Computed values

Task: estimate the DFT (PBEsol) result for PbTiO3 (space group Amm2).
Answer: volume per atom 12.3 A^3/atom
In the lab, PbTiO3 (P4mm) shows a volume of 12.62 Å³/atom (298 K, diffraction).

Q: What does PBE+D3(BJ) give for VNb3S4Se4 (space group P3m1)?
A: The volume per atom is 19.4 A^3/atom.

Q: What does PET-MAD-S 1.6 (machine-learned potential) give for ordered Hf0.25Ti0.75Si (space group Pmmm)?
A: The volume per atom is 15.2 A^3/atom.

Q: What does DFT (PBE) give for β-Zn2V2O7 (at 1.5 GPa)?
A: The volume per atom is 12.6 A^3/atom.
Measurements on Zn2V2O7 (C2/m) at ambient pressure find a volume of 12.71 Å³/atom (diffraction).

Q: What does EAM (force field) give for FeCo2Ni (space group P-6m2)?
A: The volume per atom is 11.2 A^3/atom.

Q: What does DFT (PBEsol) give for ordered Sn0.2Si0.8C (space group P3m1) (+4.5% uniaxial strain along [11-20])?
A: The volume per atom is 11.7 A^3/atom.

Task: estimate the DFT (PBE) result for MgGeN2 (space group R3m).
Answer: volume per atom 12.3 A^3/atom

Task: estimate the DFT (PBEsol) result for SrCoNO2 (space group P4/mmm) (+1.6% uniaxial strain along [110]).
Answer: volume per atom 11.1 A^3/atom

Task: estimate the DFT (PBE) result for PtNi3Si4 (space group P4mm).
Answer: volume per atom 12.6 A^3/atom

Task: estimate the r2SCAN meta-GGA result for TiW4Ru5 (space group P4/mmm).
Answer: volume per atom 14.7 A^3/atom

Q: What does PET-OMat-S (machine-learned potential) give for TiNb2MoN4 (space group P-3m1)?
A: The volume per atom is 10.5 A^3/atom.

Q: What does r2SCAN meta-GGA give for NaSbF4 (space group R-3m)?
A: The volume per atom is 14.0 A^3/atom.
Experiment gives NaSbF4 (P21/c) a volume of 15.89 Å³/atom (diffraction).